B3 MgSe, +1.5% biaxial strain in the (111) plane
functional: DD-r²SCANH
computed lowest direct band-gap energy E_dir: 4.266 eV
measured: unstrained MgSe (zinc blende, F-43m): band gap 4.05 eV (300 K)

Cd2Zn4SeS5 [P1], +3% uniaxial strain along [001]
functional: DFT-HSE06
computed lowest direct band-gap energy E_dir: 2.532 eV

rock-salt SnTe, +1% biaxial strain in the (111) plane
functional: DFT-r2SCAN
remark: doubtful: the gap is so narrow that the bands may be crossed or inverted
computed lowest direct band-gap energy E_dir: 0.141 eV
measured: unstrained SnTe (rock salt, Fm-3m): band gap 0.18 eV

LaY3O6 [R3]
functional: DSH
computed lowest direct band-gap energy E_dir: 7.238 eV

Zn3S2Se [I-4m2], -0.5% biaxial strain in the (100) plane
functional: r²SCAN0
computed lowest direct band-gap energy E_dir: 3.960 eV

In2GaAlSb4 [Pmm2]
functional: evGW0@r²SCAN
computed lowest direct band-gap energy E_dir: 0.799 eV

KAlSiO4 [I-4]
functional: HISS
computed lowest direct band-gap energy E_dir: 7.390 eV

K2NaBi [P6_3/mmc]
functional: DFT-HSE06
computed lowest direct band-gap energy E_dir: 0.380 eV

Li3Sb [Fm-3m], +3% biaxial strain in the (001) plane
functional: LDA+SOC
computed lowest direct band-gap energy E_dir: 1.836 eV
measured: Li3Sb (Fm-3m): smallest direct gap 3.1 eV (film, optical)

Rb2Li2CaZnSe4 [C222], +1.12% shear strain between [010] and [001]
functional: DFT-HSE06
computed lowest direct band-gap energy E_dir: 3.309 eV

Al2TeSe4 [I4/m], -3% uniaxial strain along [110]
functional: DD-RSH-CAM
computed lowest direct band-gap energy E_dir: 2.723 eV

Ti2Pt2GeSi [P-4m2], -2.4% biaxial strain in the (001) plane
functional: DFT-HSE06
computed lowest direct band-gap energy E_dir: 1.527 eV

wurtz-stannite MgCu2SiSe4, -1.2% uniaxial strain along [010]
functional: HISS+SOC
computed lowest direct band-gap energy E_dir: 2.583 eV

GeO2 [I4_1/amd]
functional: GLLB-SC
computed lowest direct band-gap energy E_dir: 5.210 eV
measured: GeO2 (rutile, P42/mnm): band gap 4.68 eV (10 K, optical absorption)

CsHO [Cmc2_1]
functional: DFT-HSE06
computed lowest direct band-gap energy E_dir: 5.429 eV

AgZn2InO4 [I-42m], -3% uniaxial strain along [110]
functional: r²SCANh
computed lowest direct band-gap energy E_dir: 0.861 eV
strain energy: 3.147 meV per atom
stress along the uniaxial loading direction (positive for tension): -2.470 GPa